According to MACE-MPA-0 (machine-learned potential), Sr₂La₂O₅ (Cmce) has a V/N of 16.2 Å^3/atom.
At the PBEsol level, Al₂O₃ (aluminum oxide) (C2/c) shows a V/N of 11.7 Å^3/atom. Measurements on Al2O3 (R-3c) find a volume of 8.50 Å³/atom (diffraction).
According to PBEsol, CoPt (I4₁/amd) has a V/N of 13.0 Å^3/atom. As measured, CoPt (P4/mmm) has a volume of 13.34 Å³/atom (diffraction).
According to r²SCAN, InSn (P-6m2) has a V/N of 26.7 Å^3/atom.
According to PBEsol, Ca4Cd3CuO8 (I4/mmm) has a V/N of 13.5 Å^3/atom.
At the N12 level, CaCu2Pd2Zn2 (Imm2) shows a V/N of 15.5 Å^3/atom.
According to PBEsol, La2LuNbO7 (Ama2) has a V/N of 13.7 Å^3/atom.
At the PBEsol level, Ag₃AuSn (Cm) shows a V/N of 17.9 Å^3/atom.
According to PET-OMat-S (machine-learned potential), Cu₂Fe₂Co₂SnGe₃ (Pmm2) has a V/N of 13.7 Å^3/atom.
According to PBEsol, CoSn (P6₃/mmc) has a V/N of 16.5 Å^3/atom.
According to PBEsol, SrPbSe₂ (P4/mmm) has a V/N of 29.1 Å^3/atom.
According to PBEsol, rock-salt tin monoselenide (Fm-3m) has a V/N of 26.2 Å^3/atom. In experiments on it, the volume is 27.27 Å³/atom (diffraction).